{"compound": "Na2ZnSnSe4", "space_group": "I-42m", "system": "I-42m order with 33% unlike pairs", "method": "MACE-MPA-0 (machine-learned potential)", "E_form [eV/atom]": -0.7}
{"compound": "BiF4", "space_group": "P1", "method": "rev-vdW-DF2", "remark": "doubtful: it relaxed to a cell whose proportions differ from the given one's by over 8%", "atomic volume [Å³/atom]": 15}
{"compound": "Ag3Ba2NiSi2", "space_group": "#156", "system": "P = 4 GPa", "method": "r²SCAN+SOC", "calculated energy gap [eV]": 0.0}
{"compound": "Hg2MgS6Zn3", "space_group": "#1", "method": "PBEsol0", "atomic volume [Å³/atom]": 21}
{"compound": "CdMg2Zr", "space_group": "#123", "method": "HSE06", "remark": "doubtful: differences from other cells or methods may come from unequal k-meshes, smearings or other settings", "bulk modulus B [GPa]": 66}
{"compound": "CaMn2P2", "space_group": "#139", "system": "(001) biaxial strain, ε = +1%", "method": "LDA", "electronic density of states near the Fermi level (within about 0.2 eV) [states/eV per atom]": 0.794, "spin polarization near E_F [%]": -24.94, "largest atomic spin magnetic moment [μ_B]": 0.804, "experimental value": "unstrained CaMn2P2 (P-3m1): ordered moment 4.2 μB (single crystal, for Mn, 6 K, single-crystal neutron diffraction)"}
{"compound": "SiO2", "space_group": "P6222", "method": "non-SCC DFTB (tight binding)", "atomic volume [Å³/atom]": 13, "experimental value": "volume 13.23 Å³/atom (diffraction)"}
{"compound": "AlAsHf2Ni2", "space_group": "#122", "system": "uniaxial strain ∥ [001]: +1%", "method": "HSE06", "atomic volume [Å³/atom]": 17}
{"compound": "CFN", "space_group": "#44", "system": "P = 2 GPa", "method": "rVV10", "atomic volume [Å³/atom]": 13}
{"compound": "NaBeSb", "space_group": "P4/nmm", "method": "r2SCAN", "remark": "doubtful: two programs disagree under PBEsol", "effective mass of electrons [m0]": 0.32}
{"compound": "NbSe5W", "space_group": "#11", "method": "rev-vdW-DF2", "E_form [eV/atom]": -0.6}
{"compound": "HgO", "space_group": "F-43m", "method": "PBEsol", "remark": "doubtful", "refractive index at 589 nm": 2.368, "extinction coefficient at 589 nm": 1.036, "refractive index at 193 nm": 1.974, "experimental value": "HgO (montroydite, Pnma): refractive index 2.5 (at 589 nm)"}